Computed values

rev-vdW-DF2 gives a sheet of MoSSe (Cm) (1 layer) a calculated smallest direct gap of 1.561 eV.

HSE06@PBE predicts that the (11-20) surface of wurtzite ZnS (film thickness 5.7 Å) has a calculated smallest direct gap of 3.985 eV. When bulk ZnS (2H, P63mc) is measured, the band gap is 3.91 eV (2 K, gap at Gamma).

GGA-PBEsol predicts that the (110) surface of YAl<sub>2</sub>N<sub>3</sub> (Cmc2<sub>1</sub>) (film thickness 10.0 Å) has a calculated smallest direct gap of 2.067 eV.

r²SCAN gives a nanosheet of AsPTe<sub>3</sub> (C2/m) (1 monolayer) a calculated smallest direct gap of 0.857 eV.

HSE06@PBE predicts that zinc-blende SnC (F-43m) has a calculated smallest direct gap of 1.349 eV.

GGA-PBE predicts that the (001) surface of rock-salt GaN (Fm-3m) (film thickness 12.7 Å) has a calculated smallest direct gap of 1.662 eV. In the lab, bulk GaN (wurtzite, P63mc) shows a band gap of 3.4 eV (optical).

GGA-PBEsol gives BN (P-6m2) a calculated smallest direct gap of 4.355 eV. Experimentally, BN (hexagonal (h-BN), P63/mmc) has a smallest direct gap of 6.4 eV (film, 300 K, photocurrent spectroscopy).

HSEsol gives the (110) surface of Li<sub>3</sub>Sb (Fm-3m) (film thickness 4.6 Å) a calculated smallest direct gap of 1.137 eV. As measured, Li3Sb (Fm-3m) has a smallest direct gap of 3.1 eV (film, optical).

HSE06@PBE gives the (110) surface of zinc-blende InP (film thickness 16.8 Å) a calculated smallest direct gap of 1.468 eV. In experiments on bulk InP (zincblende, F-43m), the band gap is 1.34 eV (300 K, direct).

GGA-PBEsol gives the (11-20) face of rhombohedral Ag1 Cl1 Li3 P1 (R3m, rhombohedral) (10.6-Å-thick slab) a calculated smallest direct gap of 1.603 eV.

rVV10 predicts that ordered InSe<sub>0.5</sub>S<sub>0.5</sub> (R3m) has a calculated smallest direct gap of 0.353 eV.

HSE06@PBE predicts that rhombohedral WS<sub>2</sub> has a calculated smallest direct gap of 2.368 eV. Experiment gives it a smallest direct gap of 2.06 eV (3R, 77 K, A exciton transition energy, exciton binding not added).

LDA predicts that ordered Hf<sub>0.6</sub>Zr<sub>0.4</sub>S<sub>2</sub> (C2/m) has a calculated smallest direct gap of 0.917 eV.

HSE06+D3(BJ) predicts that the (110) surface of zinc-blende HgSe (film thickness 6.6 Å) has a calculated smallest direct gap of 1.390 eV. As measured, bulk HgSe (F-43m) has a band gap of 0.0 eV (zero-gap material).

HSE06+D3(BJ)-ATM gives YNbO<sub>4</sub> (P2<sub>1</sub>) a calculated smallest direct gap of 4.384 eV. Experimentally, YNbO4 (monoclinic fergusonite, C2/c) has a band gap of 4.55 eV (powder, UV-vis diffuse reflectance).

LDA gives a nanosheet of ordered GeS<sub>0.5</sub>Se<sub>0.5</sub> (P2<sub>1</sub>/m) (2 layers thick) a calculated smallest direct gap of 1.274 eV. Experiment gives bulk GeS0.5Se0.5 (alloy, Pnma) a smallest direct gap of 1.38 eV (polarised absorption and photoreflectance).

GLLB-SC gives a nanosheet of hexagonal GaS (1 monolayer) a calculated smallest direct gap of 4.407 eV. As measured, bulk GaS (hexagonal, P63/mmc) has a smallest direct gap of 3.05 eV.

HSE gives a nanosheet of BiSbSeTe<sub>2</sub> (R3m) (2 layers thick) a calculated smallest direct gap of 0.751 eV.

HSE predicts that arsenopyrite FeAsS has a calculated smallest direct gap of 1.709 eV. When it is measured, the band gap is 0.78 eV.

PBE+D3(BJ) predicts that the (11-20) surface of Sr<sub>2</sub>F<sub>3</sub>Cl (R3m) (film thickness 4.2 Å) has a calculated smallest direct gap of 5.082 eV.

HSEsol gives the (0001) surface of SnO<sub>2</sub> (P3<sub>2</sub>21) (film thickness 10.4 Å) a calculated smallest direct gap of 3.323 eV. Experimentally, bulk SnO2 (rutile, P42/mnm) has a band gap of 3.62 eV (298 K).

GGA-PBE gives the (001) surface of TiO<sub>2</sub> (Pnma) (film thickness 18.1 Å) a calculated smallest direct gap of 2.693 eV. When bulk TiO2 (anatase, I41/amd) is measured, the smallest direct gap is 3.98 eV (experiment quoted from earlier work).

HSE predicts that a (11-20) film of AlBAs2 (about 9 Å thick ({110} on the underlying cubic axes), with P for the outermost As) has a calculated smallest direct gap of 1.526 eV.

rev-vdW-DF2 gives LaNbO<sub>4</sub> (I4<sub>1</sub>/a) a calculated smallest direct gap of 4.197 eV. In the lab, LaNbO4 (monoclinic fergusonite, C2/c) shows a band gap of 4.35 eV (powder, UV-vis diffuse reflectance).

HSE predicts that a (11-20) thin film of MgSiAs<sub>2</sub> (thickness t ≈ 10 Å (ordered-cell indices), Bi substitution at the outermost As sites) has a calculated smallest direct gap of 0.745 eV.

LDA gives the (0001) surface of GaAlO<sub>3</sub> (R-3) (film thickness 8.9 Å) a calculated smallest direct gap of 3.421 eV. In the lab, GaAlO3 (alloy, R-3c) shows a band gap of 6.45 eV (film, XPS energy-loss onset).

optB88-vdW gives a nanosheet of Janus PtSSe (3 layers thick) a calculated smallest direct gap of 0.674 eV.

HSE predicts that the (100) face of orthorhombic Mg3 S1 Se1 Te1 (Imm2, orthorhombic) (6.4-Å-thick slab) has a calculated smallest direct gap of 2.981 eV.

HSE gives the (11-20) surface of Si2GeSn (R3m) (8.3 Å film, hydrogen-capped) a calculated smallest direct gap of 1.805 eV.

HSE gives the (110) surface of YVO4 (I41/amd) (5.0 Å film) a calculated smallest direct gap of 4.696 eV. In experiments on bulk YVO4 (I41/amd), the optical gap is 4.0 eV (absorption edge, approximate).

HSE06@PBE predicts that the (010) surface of SrSnS<sub>3</sub> (Pnma) (film thickness 3.9 Å) has a calculated smallest direct gap of 3.738 eV.

GGA-PBE predicts that the (11-20) surface of ordered Sc<sub>0.5</sub>In<sub>0.5</sub>N (R-3m) (film thickness 6.6 Å) has a calculated smallest direct gap of 0.368 eV.